Computed values

Compound	Space group	System	Functional	Remark	Result	measured
ZnBeS2	P-4m2	-	DFT (PBEsol)	-	phonon thermal conductivity perpendicular to the c-axis at 300 K 32.95 W/(m·K); κph ∥ c at 300 K 22.34 W/(m·K)	-
SnGeSi4	I-4m2	+3.6% shear strain between [110] and [001]	r2SCAN meta-GGA	doubtful: the differences between the cells may be largely numerical noise or rounding	phonon thermal conductivity perpendicular to the c-axis at 300 K 46.73 W/(m·K)	-
HgCuAgSiSe4	I-4	-	r2SCAN meta-GGA	doubtful	phonon thermal conductivity perpendicular to the c-axis at 300 K 0.772 W/(m·K)	-
Hg3CdSe4	I-42m	-	r2SCAN meta-GGA	doubtful	phonon thermal conductivity perpendicular to the c-axis at 300 K 0.571 W/(m·K)	-
GaInCu2Se4	I-42m	-	DFT (PBEsol)	doubtful	phonon thermal conductivity perpendicular to the c-axis at 300 K 7.761 W/(m·K)	-
CdCN2	R-3m	-	r2SCAN meta-GGA	-	phonon thermal conductivity perpendicular to the c-axis at 300 K 6.248 W/(m·K)	-
Hg4CdSe5	I-4m2	-	DFT (PBEsol)	doubtful	phonon thermal conductivity perpendicular to the c-axis at 300 K 1.085 W/(m·K)	-
V2ZrCaO8	I-4m2	-	DFT (PBEsol)	doubtful	phonon thermal conductivity perpendicular to the c-axis at 300 K 5.249 W/(m·K)	-
Cd2SeS	P-4m2	2 + 2 superlattice	DFT (PBEsol)	-	phonon thermal conductivity perpendicular to the c-axis at 300 K 7.970 W/(m·K)	-
In7P2As2Sb3	I-4m2	-	DFT (PBEsol)	doubtful	phonon thermal conductivity perpendicular to the c-axis at 300 K 9.095 W/(m·K)	-
rhombohedral GeTe	-	-2.4% biaxial strain in the (10-10) plane	r2SCAN meta-GGA	doubtful: a label or description may not fit the structure that was computed	phonon thermal conductivity perpendicular to the c-axis at 300 K 3.287 W/(m·K); κph ∥ c at 300 K 2.985 W/(m·K)	unstrained GeTe (R3m): thermal conductivity = 7 W/(m K) (300 K), thermal conductivity = 2.04 W/(m K) (lattice part)
AlAg2BSe4	I-4	-	DFT (PBEsol)	doubtful	phonon thermal conductivity perpendicular to the c-axis at 300 K 0.921 W/(m·K)	-
SnTiS4	I-4	-	r2SCAN meta-GGA	doubtful: two programs disagree under PBEsol	phonon thermal conductivity perpendicular to the c-axis at 300 K 1.587 W/(m·K)	-
InAgTe2	P-4m2	-	r2SCAN meta-GGA	doubtful: two programs disagree under PBEsol	phonon thermal conductivity perpendicular to the c-axis at 300 K 2.542 W/(m·K); κph ∥ c at 300 K 2.294 W/(m·K)	InAgTe2 (I-42d): thermal conductivity = 2.05 W/(m K) (polycrystal, 295 K, laser flash); InAgTe2 (chalcopyrite, I-42d): thermal conductivity = 0.015 W/(cm K), or 1.5 W/(m K)
1T-HfS2	P-3m1	-4.5% uniaxial strain along [11-20]	r2SCAN+D3(BJ)	doubtful: two programs disagree under rev-vdW-DF2	phonon thermal conductivity perpendicular to the c-axis at 300 K 21.65 W/(m·K); κph ∥ c at 300 K 2.937 W/(m·K)	-
Mg2SSe	R-3m	-	DFT (PBEsol)	doubtful: two programs disagree under PBEsol	phonon thermal conductivity perpendicular to the c-axis at 300 K 5.402 W/(m·K)	-
HgCd5Te6	P31m	-	r2SCAN meta-GGA	doubtful	phonon thermal conductivity perpendicular to the c-axis at 300 K 1.790 W/(m·K)	-
cadmoselite (CdSe)	-	+1.12% shear strain between [1-100] and [0001]	DFT (PBEsol)	doubtful	phonon thermal conductivity perpendicular to the c-axis at 300 K 7.020 W/(m·K)	unstrained CdSe (hexagonal, point group 6mm, P63mc): thermal conductivity = 6.2 W/(m K) (single crystal, in the basal plane, 293 K)
Hf2N2O	I4/mmm	-	r2SCAN meta-GGA	doubtful	phonon thermal conductivity perpendicular to the c-axis at 300 K 32.13 W/(m·K)	-
SnAu2Sc2Ge	P-4m2	-	r2SCAN meta-GGA	-	phonon thermal conductivity perpendicular to the c-axis at 300 K 9.757 W/(m·K); κph ∥ c at 300 K 9.234 W/(m·K)	-
AgCuGa2Se4	I-42m	-	DFT (PBEsol)	doubtful	phonon thermal conductivity perpendicular to the c-axis at 300 K 3.166 W/(m·K)	-
HgCd3Mg2Te6	P3m1	-	DFT (PBEsol)	doubtful	phonon thermal conductivity perpendicular to the c-axis at 300 K 2.662 W/(m·K)	-
Hg3S2Se	P63mc	-	DFT (PBEsol)	doubtful	phonon thermal conductivity perpendicular to the c-axis at 300 K 0.861 W/(m·K)	-
Bi2O2Se	I4/mmm	+1.5% uniaxial strain along [001]	DFT (PBEsol)	doubtful	phonon thermal conductivity perpendicular to the c-axis at 300 K 3.128 W/(m·K)	unstrained Bi2O2Se (I4/mmm): thermal conductivity = 1.74 W/(m K) (single crystal, in the basal plane, 300 K, frequency-domain thermoreflectance)
chalcopyrite-type NaPN2	-	-	DFT (PBEsol)	doubtful	phonon thermal conductivity perpendicular to the c-axis at 300 K 15.84 W/(m·K)	-
t-Se	-	+3% uniaxial strain along [0001]	r2SCAN+D3(BJ)	doubtful	phonon thermal conductivity perpendicular to the c-axis at 300 K 1.086 W/(m·K)	unstrained Se (gray (trigonal), P3121): thermal conductivity = 1.31 W/(m K) (in the basal plane, 298 K)
8H-ZnS	-	at 12 GPa	DFT (PBEsol)	doubtful	phonon thermal conductivity perpendicular to the c-axis at 300 K 21.31 W/(m·K)	ZnS (wurtzite, P63mc) at ambient pressure: thermal conductivity = 27 W/(m K) (in the basal plane)
tetragonal ZrO2	-	-	DFT (PBEsol)	doubtful	phonon thermal conductivity perpendicular to the c-axis at 300 K 6.234 W/(m·K)	thermal conductivity = 3 W/(m K) (tetragonal (Y-TZP), ceramic, yttria-stabilised)
ZnTiN2	I-42d	-	DFT (PBEsol)	doubtful: two programs disagree under PBEsol	phonon thermal conductivity perpendicular to the c-axis at 300 K 24.93 W/(m·K)	-
InAg2ScO4	P-3m1	-	DFT (PBEsol)	doubtful	phonon thermal conductivity perpendicular to the c-axis at 300 K 14.06 W/(m·K)	-
LiO	P-6m2	at 12 GPa	r2SCAN meta-GGA	-	phonon thermal conductivity perpendicular to the c-axis at 300 K 17.75 W/(m·K)	-
Ruddlesden-Popper SnBa2O4	-	-	DFT (PBEsol)	doubtful	phonon thermal conductivity perpendicular to the c-axis at 300 K 4.870 W/(m·K)	-